Computed values

Q: What does GGA-PBE give for ordered NbAs$_{0.125}$P$_{0.875}$ (C2) ((001)-plane biaxial strain: +1.5%)?
A: The maximum first-shell Nb–neighbour separation r$_{max}$ is 2.615 angstrom and the out-of-plane strain ε$_{⊥}$ for the (001) orientation is -0.625 %.

Task: estimate the GGA-PBEsol result for BiSr$_{4}$Sb (Cmmm).
Answer: energy per atom referenced to the I4mm atomic arrangement 0.265 meV per atom

Task: estimate the PBE+D3(BJ) result for LuPO$_{4}$ (P6$_{2}$22).
Answer: calculated electronic band gap 5.55 eV
In the lab, LuPO4 (I41/amd) shows an optical gap of 8.6 eV (host exciton creation energy).

Task: estimate the GFN1-xTB (tight binding) result for SnSi5Ge6 (Cm) (remark: doubtful: the gap is so narrow that the bands may be inverted).
Answer: electron effective mass m* 0.31 m₀

Task: estimate the GGA-PBE result for Ru$_{4}$TaTi (F$\bar{4}$3m).
Answer: mass density 11.31 g/cm³, average nearest-neighbor distance 2.683 angstrom, cell length a 7.190 angstrom and average of the 6 shortest interatomic distances from the Ru site 2.542 angstrom

Task: estimate the SevenNet-0 (machine-learned potential) result for PdCo$_{2}$ (Immm) ((001)-plane biaxial strain: -1.5%) (remark: doubtful: it relaxed to a cell whose proportions differ from the given one's by over 8%).
Answer: V/N 12.7 Å^3/atom

Q: What does GGA-PBE give for ZrWS$_{2}$Te$_{2}$ (P$\bar{6}$m2) ((0001)-plane biaxial strain: +1.5%)?
A: The D(E) averaged from about 0.2 eV below to about 0.2 eV above E$_{F}$ is 0.493 states/eV per atom.

Task: estimate the PET-MAD-S 1.6 (machine-learned potential) result for K4LiGaF8 (C2/m).
Answer: ΔE$_{f}$ -3.06 eV atom⁻¹

Task: estimate the MACE-MPA-0 (machine-learned potential) result for Y$_{2}$O$_{2}$Se (I4/mmm).
Answer: V/N 17.9 Å^3/atom

Task: estimate the GGA-PBEsol result for AlInSc$_{2}$N$_{4}$ (R$\bar{3}$m).
Answer: calculated electronic band gap 1.29 eV

Task: estimate the RPBE result for GeSc$_{2}$Te$_{4}$ (Cccm).
Answer: harmonic mean of the directional hole effective masses 0.496 m₀

Task: estimate the r²SCAN result for Al$_{3}$Ga$_{3}$As$_{5}$Sb (P3m1).
Answer: lowest ω$_{opt}$(Γ) (< 0 if imaginary) 39.25 1/cm